Simulation summary

Compound & Symmetry & Case & Method & Result & lab value \\
\hline
perovskite CdTiO3 & Pnma, orthorhombic & - & r2SCAN & unit-cell parameter a 5.438 Å; b 7.641 Å; lattice constant c 5.322 Å; ρ_calc 6.255 g/cm^3; average nearest-neighbor distance ⟨dNN⟩ 2.028 Å & a = 5.422, b = 7.62, c = 5.307 Å (295 K, neutron powder diffraction, on the paper's own axes), density = 6.5 g/cm³ (orthorhombic, 298 K) \\
Al5SiS4 & I4/m, tetragonal & P = 12 GPa & HSE06 & mean density of states in a window of roughly ±0.2 eV centred on EF 0.221 states/eV per atom & - \\
Mg3Al2S5Se & R3, rhombohedral & - & r2SCAN & electron effective mass 0.32 m₀ & - \\
Na2MnSnO4 & P2/m, monoclinic & FM & HSE06 & calculated E_gap 1.7 eV & - \\